| Compound | Space group | Case | Functional | Remark | Result | expt. |
|---|---|---|---|---|---|---|
| In<sub>2</sub>SeS | R3m | isolated sheet, 1 layer | r²SCAN+D4 | - | cleavage energy 0.21 J/m² | - |
| Zn<sub>2</sub>SeTe | P3m1 | (11-20) face, 10.3 Å film | HSEsol | - | ionization energy 5.94 eV | - |
| hcp Ru | P6<sub>3</sub>/mmc | (0001) face, 12.9 Å film | r2SCAN | - | density of states within about 0.2 eV of the Fermi level 0.964 states/eV per atom | - |
| Cd<sub>2</sub>SeS | P4/mmm | - | PBE | doubtful | density of states within about 0.4 eV of the Fermi level 0.117 states/eV per atom | - |
| sphalerite ZnSe | - | (110) face, 5.9 Å film | PBE | - | electron affinity 3.65 eV | electron affinity 4.12 eV ((110) face, photoemission ionisation energy minus band gap) |
| BN | - | germanium substituting for boron (Ge<sub>B</sub>) in a sheet, 1 in 16 | HSE06@PBE | doubtful | electron affinity 3.76 eV | - |
| ThCr2Si2-type BaPd<sub>2</sub>As<sub>2</sub> | I4/mmm | (100) face, 6.7 Å film | PBEsol | - | density of states within about 0.2 eV of the Fermi level 0.551 states/eV per atom | - |
| AgNO<sub>2</sub> | Imm2 | gold substituting for silver (Au<sub>Ag</sub>), 1 in 8 | r²SCAN+D3(BJ) | - | lattice constant a 3.205 Å; lattice constant b 6.439 Å; lattice constant c 5.092 Å; mean distance from the doped site to its 3 nearest neighbours 2.267 Å; change in volume per atom 1.660 % | - |
| Lu<sub>4</sub>SeS<sub>3</sub> | Pm-3m | - | PBE | - | volume 20.3 Å³ per atom | - |
| rock-salt MgO | - | neutral oxygen vacancy (V<sub>O</sub>), 32-atom cell, Mg-rich | PBEsol | - | formation energy 1.25 eV | - |
| In<sub>2</sub>Ga<sub>4</sub>SeS<sub>5</sub> | Cm | isolated sheet, 2 layers | PBE0@PBE | doubtful | ionization energy 6.60 eV | - |
| Zn₄TeSSe₂ | No. 6 | - | PW91 | - | hole mass (harmonic mean over directions) 0.255 m_e; energy of mixing from Zn2SSe and Zn2TeSe in the Pmc21 structure 23.60 meV/atom | - |
| ZrPtS<sub>4</sub> | Imma | - | rev-vdW-DF2 | - | volume 20.6 Å³ per atom | - |
| Ag<sub>2</sub>P<sub>2</sub>Te<sub>5</sub>S | C2 | - | PBE | - | density 5.408 g/cm³; mean distance to the nearest neighbour 2.504 Å; lattice constant a 12.06 Å; lattice constant b 7.835 Å; lattice constant c 7.489 Å; β of the conventional cell 124.7 ° | - |
| Cd4Te3S | Pm-3m | - | PBEsol | doubtful: the cell and its end members may not have kept one structure | energy of mixing from CdTe and CdS in the Fm-3m structure 62.34 meV/atom | - |
| GeSiO<sub>4</sub> | Pmn2<sub>1</sub> | - | PBE | doubtful: it includes the strain energy of another functional's geometry | formation energy -2.03 eV per atom | - |